Be₄B (tetraberyllium boride) (P4/nmm) / optB88-vdW / heat of formation -0.05 eV atom⁻¹; vs measured: formation enthalpy -18.8 kcal/mol (298 K)
orthorhombic BaI2 (Pnma) / MACE-MPA-0 (a learned potential that was trained on PBE), at its own relaxed structure and not DFT's / heat of formation -1.80 eV atom⁻¹; vs measured: formation enthalpy -602 kJ/mol (298 K)
Ni₃Sn₄ (C2/m) / vdW-DF-cx / heat of formation -0.26 eV atom⁻¹; vs measured: formation enthalpy -168 kJ/mol
Li₂In₂GeS₆ (Cc) / r2SCAN+rVV10 / heat of formation -0.93 eV atom⁻¹
orthorhombic germanium(II) selenide / revTPSS / heat of formation -0.26 eV atom⁻¹; vs measured: formation enthalpy -50.3 kJ/mol (298.15 K)
monoclinic sodium nickel dioxide / r2SCAN+rVV10 / heat of formation -1.45 eV atom⁻¹
mixed-valence perovskite CsAuCl₃ / vdW-DF3-opt2 / heat of formation -1.24 eV atom⁻¹
ScRh₃ (Pm-3m) / PBE+D3 / heat of formation -0.63 eV atom⁻¹; vs measured: formation enthalpy -0.5358 eV/atom (powder, direct synthesis calorimetry)
IrGe (Pnma) / r2SCAN+D3 / heat of formation -0.35 eV atom⁻¹; vs measured: formation enthalpy -66.21 kJ/mol (direct synthesis calorimetry)
M'-yttrium orthotantalate / vdW-DF2 / heat of formation -3.64 eV atom⁻¹; vs measured: formation enthalpy -2067 kJ/mol (M' monoclinic, powder, 298 K, oxide melt solution calorimetry with literature oxide enthalpies)
Ti₅Ge₃ (P6₃/mcm) / optB86b-vdW / heat of formation -0.73 eV atom⁻¹; vs measured: formation enthalpy -558.4 kJ/mol (powder, 298 K, Knudsen effusion mass spectrometry)
Ti₂Ag (I4/mmm) / hybrid DFT (HSE06) / heat of formation -0.02 eV atom⁻¹; vs measured: formation enthalpy -6.901 kJ/mol (powder, direct synthesis calorimetry)